DFT results

## SnSe (P-6m2)
HSE06 hybrid DFT results
volume per atom: 27.2 Å³/atom
measured: SnSe (Fm-3m): volume 27.27 Å³/atom (diffraction)

## MoReSe6Ta (Cm, #8), sheared by +0.75% between the [001] and [010] axes
SevenNet-0+D3(BJ) (machine-learned potential) results
total energy per atom referenced to zero strain: 0.049 meV per atom
shear stress σs: 0.103 GPa

## MnPd (P4/mmm)
HSE06 hybrid DFT results
net spin moment: 0.00 μB per atom

## NiO6Sr2Te (Immm, #71), UUD spin structure
PBEsol+U results
net spin moment: 0.07 μB per atom